DFT results

compound & symmetry & system & theory & remark & result & measured \\
\hline
ordered Ga$_{0.5}$Al$_{0.5}$Te & - & two-dimensional (2D) nanosheet, under an in-plane biaxial strain of -0.8% & r2SCAN & doubtful & ionization potential 5.66 eV & - \\
trigonal niobium titanium molybdenum nitride (NbTi$_2$Mo$_3$N$_6$) & P3m1 & under an applied pressure of 2.5 GPa & PBE & - & mean atomic volume 10.0 Å3/atom & - \\
orthorhombic ordered Zr$_{0.25}$Ti$_{0.75}$Si & Pmc2$_1$ & Pmc21-type order, 30% pairs of dissimilar atoms & SevenNet-l3i5 (machine-learned potential) & - & enthalpy of formation -0.80 eV/atom & - \\
monoclinic ordered InP$_{0.6}$As$_{0.4}$ & Cm & - & PBE & - & mean atomic volume 27.7 Å3/atom & - \\
orthorhombic scandium lead tantalum oxide (ScPb$_2$TaO$_6$) & Pmm2 & - & PBEsol & - & calculated energy band gap 2.54 eV & - \\
BaCd2P2 & P-3m1 & - & PBE & doubtful & static dielectric constant 24.2 & - \\
Mn2ZrTiO6 & R3 & +1.2% biaxial strain in the (0001) plane & mBJ & not the ground state & net magnetic moment μ 1.00 Bohr magnetons per atom & - \\
trigonal ordered In$_{0.5}$Ga$_{0.5}$P & P3m1 & - & r2SCAN & - & electron band mass 0.09 mₑ & In0.5Ga0.5P (alloy, F-43m): electron mass = 0.092 m_e (film, optically detected cyclotron resonance) \\
orthorhombic tantalum tungsten sulfide (Ta$_3$WS$_8$) & Imm2 & - & PBE+D3(BJ) & - & DOS within ~0.4 eV of E$_F$ 0.502 states/eV per atom & - \\
MoCo4Ni3 & P-4m2 & - & MACE-MPA-0 (machine-learned potential) & - & mean atomic volume 11.4 Å3/atom & - \\
tetragonal intermetallic MnFe & P4/mmm & +1.6% uniaxial deformation along [001] & MEAM (force field) & - & elastic strain energy 0.732 meV per atom; longitudinal stress in uniaxial tension (+) or compression (−) 1.249 GPa & - \\
tetragonal lanthanum aluminum oxide (LaAlO$_3$) & I4/mcm & under an applied pressure of 2 GPa & r2SCAN & - & calculated E$_g$^dir 4.184 eV & LaAlO3 (R-3c) at ambient pressure: band gap = 5.6 eV (single crystal, optical measurement) \\
antiperovskite Sc3AlC & Pm-3m & - & PBE & - & bulk modulus B$_0$ 102 GPa & - \\
trigonal Y$_2$PTe$_2$S & P$\bar{3}$m1 & - & PBEsol & - & mean atomic volume 23.7 Å3/atom & - \\
ordered Mo$_{0.25}$W$_{0.75}$O$_2$ & - & two-dimensional (2D) nanosheet & HSEsol & - & ionization potential 7.13 eV & - \\
TiHfCN & R-3m & +2% uniaxial strain along [11-20], other dimensions held & PBE & - & calculated energy band gap 0.00 eV & - \\
hexagonal copper sulfide (CuS) & P6$_3$mc & - & PET-OMAD-S (machine-learned potential) & - & elastic constant C$_{44}$ 15.17 GPa & - \\
tetragonal zinc tin oxide (ZnSn$_3$O$_4$) & P4mm & under an applied pressure of 3 GPa & PBE+D3(BJ)+U & - & mean atomic volume 15.8 Å3/atom & - \\
trigonal CV$_2$ & P$\bar{3}$m1 & biaxially strained by +2.25% in the (0001) plane, cell otherwise fixed & r2SCAN & - & wavenumber of the lowest-lying optical phonon at the Brillouin zone centre (negative if imaginary) 201.1 cm⁻¹ & - \\
ZnSiO3 & Ibam & +1.5% uniaxial strain along [100], other dimensions held & PBEsol & - & electron band mass 0.46 mₑ & - \\
orthorhombic niobium tantalum vanadium silicide (NbTaV$_2$Si$_4$) & Pmmm & - & PBEsol & - & mean atomic volume 14.1 Å3/atom & - \\
Al & - & under an applied pressure of 16 GPa & EAM (force field) & - & mean atomic volume 14.1 Å3/atom & Al (Fm-3m) at ambient pressure: volume = 16.60 Å³/atom (diffraction) \\
orthorhombic HgZnSSe & Pmm2 & - & Stillinger-Weber (force field) & without LO-TO splitting & maximum zone-center phonon frequency (no LO-TO splitting) 424 cm⁻¹ & - \\
Cr2PSi & P-6m2 & - & PBE & - & enthalpy of formation -0.37 eV/atom & - \\
trigonal tantalum tungsten molybdenum nitride (TaWMo$_2$N$_4$) & P3m1 & - & PBEsol & - & a 2.992 Å; lattice constant c 12.31 Å; mass per unit volume 10.65 g cm⁻³; nearest-neighbor distance averaged over all atoms 1.965 Å & - \\
cubic silver gallium carbide (AgGaC) & F$\bar{4}$3m & - & PBEsol & - & DOS within ~0.2 eV of E$_F$ 0.187 states/eV per atom; Fermi velocity averaged over the Fermi surface 6.333 10⁵ m/s & - \\
CsCl-type AuZn & - & - & PW91 & - & mean atomic volume 16.2 Å3/atom & volume = 16.23 Å³/atom (diffraction) \\
trigonal ordered MoS$_{1.5}$Se$_{0.5}$ & P3m1 & +3.6% [11$\bar{2}$0]/[0001] shear strain & r2SCAN & doubtful & electron band mass 0.56 mₑ & - \\
monoclinic ordered Sn$_{0.75}$Ge$_{0.25}$Se & Cm & - & SevenNet-l3i5 (machine-learned potential) & doubtful: it includes the strain energy of another functional's geometry & enthalpy of formation -0.37 eV/atom & - \\
tetragonal Zn$_4$SnSiO$_8$ & I$\bar{4}$ & -0.5% (110) biaxial strain & PBEsol & - & elastic strain energy 0.360 meV per atom; avg. in-plane stress (+ = tension) -0.853 GPa & - \\
monoclinic cobalt platinum palladium silicide (CoPtPd$_2$Si$_4$) & Pm & +2% strain along the [010] axis, no transverse cell relaxation & MACE-MPA-0 (machine-learned potential) & - & elastic strain energy 3.215 meV per atom; longitudinal stress in uniaxial tension (+) or compression (−) 3.582 GPa & - \\
tetragonal HfGeO$_4$ & P$\bar{4}$m2 & - & GW (G0W0 from LDA) & - & calculated energy band gap 2.51 eV & - \\